Simulation summary

Mn3Ni9Ga4 in P4/mmm, #123, -0.8% biaxial strain in the (001) plane
functional: PET-OMat-S (machine-learned potential)
volume: 11.8 Å^3/atom

cubic gallium(III) nitride, +1.5% uniaxial strain along [111]
functional: PET-MAD-S 1.6 (machine-learned potential)
elastic strain energy: 2.952 meV atom⁻¹
uniaxial tensile stress (negative in compression): 5.521 GPa

Mg3ZnO4 in Pm-3m, #221, +0.75% shear strain between [001] and [110]
functional: PBEsol
elastic strain energy: 0.205 meV atom⁻¹
shear stress: 0.962 GPa

KNO3 phase IV in Pnma, +3% biaxial strain in the (001) plane, other dimensions held
functional: HSE06@PBE
computed minimum direct band gap: 5.049 eV

PbGe7 in Pmm2, #25
functional: PBEsol
volume: 24.8 Å^3/atom

HfTi3O8 in Cm, #8, -1.5% biaxial strain in the (100) plane
functional: PW91
elastic strain energy: 4.665 meV atom⁻¹
mean in-plane stress σ∥ (positive = tensile): -3.898 GPa

InGaSe2 in I222, #23
functional: rSCAN
computed energy gap: 0.20 eV

MgCd5S3Se3 in Pm, #6
functional: MACE-MPA-0 (machine-learned potential)
remark: without LO-TO splitting
ω_max(Γ): 312 cm⁻¹

Nb2GeSn in P3m1, #156
functional: LDA
remark: doubtful: it includes the strain energy of another functional's geometry
formation energy per atom: 0.28 eV atom⁻¹

Ir4SiGe3 in R3, #146
functional: SevenNet-l3i5 (machine-learned potential)
second-order elastic constant C11: 174.2 GPa
second-order elastic constant C12: 110.8 GPa
second-order elastic constant C13: 40.71 GPa
second-order elastic constant C33: 107.6 GPa
second-order elastic constant C44: 7.72 GPa

BaCl2 in P-62m, -1% uniaxial strain along [11-20]
functional: SevenNet-l3i5+D3(BJ) (machine-learned potential)
lowest q = 0 optical phonon frequency ν_opt (minus sign if imaginary): 37.43 cm⁻¹

HfZr2Ti3N6 in Cm, #8, -1.5% biaxial strain in the (001) plane
functional: SCAN
computed energy gap: 0.00 eV

Rb2AgSbI6 in P4/mmm
functional: MACE-MPA-0 (machine-learned potential)
volume: 45.0 Å^3/atom

lithium metaarsenite in R-3m, #166
functional: MACE-MPA-0 (machine-learned potential)
B0: 70 GPa

double perovskite Ba2FeMoO6 in Fm-3m, +1.5% uniaxial strain along [111]
functional: PBEsol
near-Fermi-level density of states (DOS, window half-width ≈ 0.2 eV): 0.195 states/eV per atom
near-EF spin polarization: -100 %
max. atomic spin moment ms: 3.693 μB
elastic strain energy: 1.964 meV atom⁻¹
uniaxial tensile stress (negative in compression): 3.403 GPa
lab value: Ba2FeMoO6 (Fm-3m): ordered moment = 4.1 μB (for Fe, give or take 0.1, at 10 K, by neutron diffraction, on a powder)

PbHg3S4 in R3m, #160
functional: PBEsol
volume: 27.5 Å^3/atom

filled skutterudite LaFe4Sb12
functional: PBE
remark: doubtful: the smearing may have much effect on the result
net magnetic moment μ: 0.03 μB per atom

Ni3GaBi in P-6m2, #187
functional: LDA
formation energy per atom: 0.13 eV atom⁻¹

PbSi5N8 in I-4
functional: GFN1-xTB (tight binding)
B0: 179 GPa

MoAl2 in I4/mmm, #139
functional: PBEsol
volume: 15.1 Å^3/atom

LN in P21/c, #14
functional: PBEsol
a-axis length: 6.196 angstrom
b-axis length: 8.191 angstrom
unit-cell edge length c: 9.421 angstrom
density ρ: 4.108 g/cm3
avg. NN distance rNN: 1.903 angstrom
interaxial angle β in the conventional cell: 90.12 deg
lab value: LiNbO3 (trigonal 3m, R3c): density = 4.64 g/cm³ (single crystal)

1T-platinum(IV) sulfide in P-3m1, #164
functional: rev-vdW-DF2
remark: without LO-TO splitting
ω_max(Γ): 326 cm⁻¹
lab value: PtS2 (P-3m1): highest zone-centre phonon = 343 cm⁻¹ (film, Raman)

Cu3Au-type PtCu3
functional: PBE
near-Fermi-level density of states (DOS, window half-width ≈ 0.2 eV): 0.444 states/eV per atom
polarization-averaged intraband plasma energy: 6.510 eV
ρ0λ averaged over transport directions: 9.017 10⁻¹⁶ Ω m²

LuCuPI in P3m1, #156
functional: PET-OMat-S+D3(BJ) (machine-learned potential)
second-order elastic constant C11: 62.51 GPa
second-order elastic constant C12: 61.77 GPa
second-order elastic constant C13: 33.64 GPa
second-order elastic constant C33: 69.58 GPa
second-order elastic constant C44: -52.74 GPa

copper iron tin selenide in I-42m, #121
functional: PBEsol
remark: not the ground state
formation energy per atom: -0.21 eV atom⁻¹
lab value: formation enthalpy = -254 kJ/mol (298.15 K, calorimetry of direct synthesis from the elements)

Nb4C3Hf in P63/mmc, #194, +1.5% biaxial strain in the (0001) plane
functional: PBEsol
near-Fermi-level density of states (DOS, window half-width ≈ 0.4 eV): 0.598 states/eV per atom
elastic strain energy: 8.385 meV atom⁻¹
mean in-plane stress σ∥ (positive = tensile): 6.967 GPa

ZnTiCSe in R3m, #160, on the lattice of ZnTiCS
functional: PBE
B0: 81 GPa

D022 titanium trialuminide
functional: PBEsol
B0: 112 GPa
lab value: bulk modulus = 105.6 GPa (tI8, polycrystal, average of single-crystal constants)

PbSi2CGe2 in P3m1, #156
functional: PBEsol
density ρ: 6.420 g/cm3
avg. NN distance rNN: 2.288 angstrom
a-axis length: 3.201 angstrom
unit-cell edge length c: 12.26 angstrom
average distance from the Pb site to its 4 nearest neighbors: 3.173 angstrom

InGaNAs in Pm, #6, -0.5% uniaxial strain along [010]
functional: PBE+D4
near-Fermi-level density of states (DOS, window half-width ≈ 0.2 eV): 0.109 states/eV per atom

NbSe2Br2 in C2/m, #12, +2.4% biaxial strain in the (001) plane
functional: PBE+D3(BJ)
elastic strain energy: 9.110 meV atom⁻¹
mean in-plane stress σ∥ (positive = tensile): 2.321 GPa

GeSi4C5 in R3m, #160, at 5 GPa
functional: PBEsol
a-axis length: 2.927 angstrom
unit-cell edge length c: 43.19 angstrom
density ρ: 3.808 g/cm3
avg. NN distance rNN: 1.821 angstrom
shortest Ge nearest-neighbour distance: 1.886 angstrom
maximum distance from Ge to its first-shell neighbors: 1.886 angstrom